We ran r²SCANh on Ag3TaSe2Te2 (Cmm2) and found that its theoretical smallest direct gap is 2.521 eV.
When InGaB₂N₄ (I4̄2m, No. 121) (-1.6% uniaxial strain parallel to [001]) is calculated with DFT (LDA), the theoretical smallest direct gap is 2.157 eV.
When Ca₄TeSeF₄ (Cmmm, No. 65) (biaxially strained by +3% in the (001) plane) is calculated with DFT (r2SCAN), the theoretical smallest direct gap is 2.709 eV.
When BaAu₂SiTe₃Se (P1, No. 1) (under uniaxial strain of +1.6% in the [100] direction, other dimensions fixed) is calculated with DFT (r2SCAN), the theoretical smallest direct gap is 0.873 eV.
We ran hybrid DFT (HSE06) on SrSn₃Te₃Se (Amm2, No. 38) and found that its theoretical smallest direct gap is 0.532 eV and its hole mass (harmonic mean over directions) is 0.071 m_e.
We ran HSE06+D3 on AuC2N3 (Cmcm) and found that its theoretical smallest direct gap is 3.817 eV.
We ran DD-PBE0 on GaSeCl (P2₁/m, No. 11) and found that its theoretical smallest direct gap is 4.144 eV.
When MgZnSeTe (R3m, No. 160) (biaxially strained by -0.8% in the (0001) plane) is calculated with hybrid DFT (HSE06), the theoretical smallest direct gap is 2.480 eV.
We ran DFT (PBEsol) on Ga₈NP₇ (P4̄m2, No. 115) and found that its theoretical smallest direct gap is 0.572 eV.
In experiments on Mg0.5Zn0.5O (alloy, P63mc), the band gap is 4.5 eV (film). When ordered Mg₀.₅Zn₀.₅O (Pmn2₁, No. 31) is calculated with r²SCAN+D4, the theoretical smallest direct gap is 2.303 eV.
We ran hybrid DFT (HSE06) on NaCaSb (sodium calcium antimonide) (F4̄3m, No. 216) (keeping the NaCaAs lattice) and found that its theoretical smallest direct gap is 2.461 eV.
We ran hybrid DFT (HSE06) on zinc silicon nitride (P3m1, No. 156) (at 9 GPa) and found that its theoretical smallest direct gap is 2.319 eV.
We ran hybrid DFT (HSE06) on BaPBiO6 (P312) and found that its theoretical smallest direct gap is 3.253 eV, its shear modulus (Hill average) is 45.19 GPa, its Young's modulus (Hill average) is 118.8 GPa, its elastic constant C11 is 230.3 GPa, its elastic constant C12 is 118.8 GPa and its elastic constant C13 is 50.26 GPa.
When CsNaMg₂Sb₂ (cesium sodium magnesium antimonide) (P3̄m1, No. 164) (keeping the CsNaCd₂Sb₂ lattice) is calculated with vdW-DF3-opt2, the theoretical smallest direct gap is 1.257 eV.
When unstrained TiO2 (anatase, I41/amd) is measured, the smallest direct gap is 3.5 eV. When TiO2(B) (C2/m) (+1% uniaxial strain along [010]) is calculated with hybrid DFT (HSE06), the theoretical smallest direct gap is 4.553 eV.
As measured, unstrained GaAs (zincblende, F-43m) has a band gap of 1.4 eV. We ran N12-SX on zinc-blende gallium arsenide ([001], [110] shear strain component = +2.25%) and found that its theoretical smallest direct gap is 1.290 eV, its energy relative to the unstrained cell is 2.262 meV/atom and its shear stress is 1.391 GPa.
When ordered PbS₀.₆Te₀.₄ (I4̄m2, No. 119) is calculated with hybrid DFT (HSE06), the theoretical smallest direct gap is 0.920 eV.
As measured, unstrained GeSe (Pnma) has a smallest direct gap of 1.15 eV (single crystal, room-temperature absorption). We ran HSEsol+SOC on germanium selenide (R3̄m, No. 166) (keeping the GeTe lattice) and found that its theoretical smallest direct gap is 0.748 eV.
When ScIn₂GaN₄ (scandium indium gallium nitride) (Pmm2, No. 25) is calculated with DSH, the theoretical smallest direct gap is 1.693 eV.
We ran DFT (PBEsol) on Ga4AlP4Sb (Imm2) and found that its theoretical smallest direct gap is 0.665 eV.
We ran rVV10 on AcF₂I (P3̄m1, No. 164) (-0.8% uniaxial strain parallel to [11̄00]) and found that its theoretical smallest direct gap is 4.114 eV.
We ran SCAN0 on Be₃MgTe₄ (beryllium magnesium telluride) (P4̄3m, No. 215) and found that its theoretical smallest direct gap is 3.604 eV.
As measured, MgSe (F-43m) has a band gap of 4.0 eV (zincblende). We ran mTASK on zinc-blende MgSe (F-43m) and found that its theoretical smallest direct gap is 5.743 eV.
We ran hybrid DFT (HSE06) on In₂Al₅As₇ (indium aluminum arsenide) (R3m, No. 160) (keeping the In₂Al₅P₇ lattice) and found that its theoretical smallest direct gap is 2.389 eV.